compound & symmetry & case & lab value & functional & remark & result \\
\hline
MnFeAl2 & I-4m2, No. 119 & - & MnFeAl2 (alloy, Pm-3m): saturation moment per atom 0.44 μB (2 K, SQUID) & LDA & - & net spin moment 1.05 μB/atom \\
HfTi3VN5 & Cm, No. 8 & point defect O_i^{0}, supercell of 30 atoms & - & r2SCAN+D3(BJ) & - & density of states N(E) averaged over approximately E_F ± 0.4 eV 0.377 states/eV per atom \\
Hf3S3Se2Te & P3m1, No. 156 & point defect Se_Te^{0}, supercell of 36 atoms & - & mBEEF & - & density of states N(E) averaged over approximately E_F ± 0.4 eV 0.134 states/eV per atom \\
(1 0 0)-oriented FeCo3 surface & I4/mmm, No. 139 & 3.5 Å thick & - & PBEsol+DMFT & - & calculated electronic band gap 0.00 eV \\
TaCu3Zn2 & P4/mmm & neutral Ta vacancy, 24-atom cell & - & r2SCAN & - & average outward breathing displacement of the defect's nearest neighbours -0.073 Å; maximum atomic displacement in the host lattice 0.110 Å \\
(10-10)-oriented PdNiF6 surface & R-3, No. 148 & 7.1 Å thick & - & PBEsol & - & E_surf 0.95 J/m2 \\
W5Mo7 & P2/m, No. 10 & point defect V_Mo^{0} (site 2 of 4), 24-atom cell, W-rich growth conditions & - & MACE-MPA-0 (machine-learned potential) & - & ΔE_f 3.12 eV \\
Rb2MgCdF6 & Fm-3m & - & - & r2SCAN+D4 & - & calculated widest band gap in the vicinity of the Fermi level 6.037 eV; calculated highest occupied to lowest unoccupied eigenvalue gap 6.037 eV \\
Ag5Cu4 & R3, No. 146 & point defect Au_Ag (site 1 of 3), Au doping level: 20% & - & r2SCAN & - & cell parameter a 4.823 Å; c lattice constant 19.95 Å; average of the 12 shortest interatomic distances from the doping site 2.778 Å; relative change in volume per atom 0.270 % \\
Ga3PAsSb & Cmc21, No. 36 & - & - & PBEsol & without LO-TO splitting & highest-frequency Γ mode without LO–TO splitting 351 cm-1 \\
Cs3TcO4 & I-42m & - & - & vdW-DF2 & - & electron effective mass m* 1.04 m0 \\
(0 0 1)-oriented ZnSb2 surface & P21/c, No. 14 & 8.6 Å thick & - & PBEsol & - & electron affinity χ 3.90 eV \\
PuTe & Fm-3m & (110) surface, 6.5 Å film & - & HSE06 & - & density of states N(E) averaged over approximately E_F ± 0.2 eV 0.383 states/eV per atom; spin polarisation in the vicinity of the Fermi level 92.23 %; largest local magnetic moment (spin contribution) 5.534 Bohr magnetons \\
Fe4Pt3Ni2 & C2/m, No. 12 & - & - & PBEsol & - & mean atomic volume 12.5 A^3/atom \\
PtCu4Ag & C2/m, No. 12 & - & - & PBEsol & - & ΔH_f -0.03 eV per atom \\
(0 1 0)-oriented α-Nb2C surface & Pnma, No. 62 & 6.1 Å thick & - & r2SCAN & - & density of states N(E) averaged over approximately E_F ± 0.2 eV 0.739 states/eV per atom \\
MnCdAl4O8 & F-43m, No. 216 & - & - & r2SCAN & - & ΔH_f -2.86 eV per atom \\
Al4TiO8 & C2/m, No. 12 & point defect Zn_Al (4-fold site), substituted fraction x = 1/12 & - & PBEsol & - & M_tot per cell 1 Bohr magnetons; largest local magnetic moment (spin contribution) 0.132 Bohr magnetons \\
(1 1 0)-oriented CsVSe3 surface & C2221, No. 20 & 12.9 Å thick & - & PBEsol & - & E_surf 0.13 J/m2 \\
TaW4Mo & P21/m, No. 11 & point defect Zr_Ta, substituted fraction x = 1/4 & - & rev-vdW-DF2 & doubtful: it includes the strain energy of another functional's geometry & substitutional energy 0.50 eV \\
(1 1 0)-oriented CsAuC2 surface & P4/mmm, No. 123 & 16.7 Å thick & - & r2SCAN & - & E_surf 0.14 J/m2 \\
MgPb3S3Se & Cm, No. 8 & - & - & MACE-MPA-0 (machine-learned potential) & - & lowest optical-branch frequency at the BZ center (negative for an imaginary mode) 38.54 cm-1 \\
(1 0 0)-oriented Ba2GaAsP surface & Pmmn, No. 59 & 4.3 Å thick & - & r2SCAN & - & density of states N(E) averaged over approximately E_F ± 0.2 eV 0.890 states/eV per atom \\
ScPt3Ga3 & R-3, No. 148 & - & - & PBEsol & - & ΔH_f -0.83 eV per atom \\
HgWO4 & C2/c, No. 15 & point defect Ga_Hg, substituted fraction x = 1/4 & - & LDA & - & calculated widest band gap in the vicinity of the Fermi level 2.237 eV; calculated highest occupied to lowest unoccupied eigenvalue gap 0.000 eV \\
Sr4Ag4TeS3Br4 & I4mm, No. 107 & - & - & PET-OMAD-S (machine-learned potential) & - & mean atomic volume 24.6 A^3/atom \\
infinite-layer SrCuO2 & P4/mmm, No. 123 & point defect Au_Cu, substituted fraction x = 1/8 & - & PBEsol & - & density of states N(E) averaged over approximately E_F ± 0.4 eV 0.191 states/eV per atom \\
ordered Cd0.4Zn0.6S0.2Se0.8 & C2, No. 5 & - & - & PBEsol & - & electron effective mass m* 0.09 m0 \\
BaPdGe2 & R-3m, No. 166 & point defect V_Ge^{0}, relative to the pure elements, supercell of 52 atoms & - & BEEF-vdW & doubtful: it includes the strain energy of another functional's geometry & ΔE_f 1.02 eV \\
(1 0 0)-oriented YMnFeSi2 surface & I-4m2, No. 119 & 7.7 Å thick & - & LDA & - & net spin moment 0.56 μB/atom \\
Ba2HfS2Se2 & I4/mmm & (100) surface, 12.3 Å film & - & PBEsol & - & ionisation energy 4.43 eV \\
CaLa4Y & P4/mmm, No. 123 & - & - & mBEEF & - & density of states N(E) averaged over approximately E_F ± 0.2 eV 1.351 states/eV per atom \\